Computed values

ordered In0.5Ga0.25Al0.25O in No. 164 was studied in DFT-PBEsol, where its volume equals 12.2 Å³ per atom. Within DFT-PBE, AgAlTe2 in No. 164 (+3% (0001) biaxial strain) (remark: without LO-TO splitting) is found to have a maximum zone-center phonon frequency (no LO-TO splitting) of 250 cm-1. Within rev-vdW-DF2, ordered GeS0.25Se0.625Te0.125 in No. 6 is found to have a calculated E_g (direct) of 0.676 eV. Within revPBE, NbWV2O8 in No. 10 is found to have a total magnetic moment per atom of 0.35 μB per atom. hexagonal diamond (C) (+0.8% (0001) biaxial strain) was studied in LCBOP (force field), where its volume equals 5.8 Å³ per atom. Experiment gives unstrained C (P63/mmc) a volume of 5.56 Å³/atom (diffraction). Pb7S6Se in No. 12 (uniaxially strained by +2% along [001]) was studied in mBJ, where its calculated bandgap energy equals 1.02 eV. Ti6GaPb in Pm-3 was studied in DFT-PBE, where its ρ_calc equals 6.693 g/cm3, its mean NN distance equals 2.624 Å, its lattice constant a equals 5.192 Å and its average Ti-site bond length (14 nearest neighbors) equals 3.017 Å. Within DFT-PBEsol, a 2D sheet of W2MoS6 (uniaxial strain ε_xx = +1.2%, x ∥ shortest lattice vector) is found to have a CBM depth below vacuum of 4.05 eV.